Calculated properties

| Formula | Symmetry | System | Functional | Result | experimental value |
|---|---|---|---|---|---|
| ZrNbSi₂As₂ | P4mm, no. 99 | neutral vacant Nb site (Va_Nb), supercell of 24 atoms | HSE06 hybrid DFT | DOS within ~0.4 eV of EF 0.256 states/eV per atom | - |
| hexagonal MnFeP | - | - | vdW-DF-C09 | DOS within ~0.4 eV of EF 0.667 states/eV per atom; spin polarization near the Fermi level -59.17 %; maximum spin magnetic moment on a single atom 2.820 μ_B | MnFeP (Pnma): ordered moment 2.6 μB (for Mn) |
| Sc3SnO | Pm-3m | C substituting for O, 1 in 8 | GGA-PBEsol | DOS within ~0.4 eV of EF 0.878 states/eV per atom | - |
| Ca5InSi2 | Fmmm | - | r2SCAN meta-GGA | DOS within ~0.4 eV of EF 0.563 states/eV per atom | - |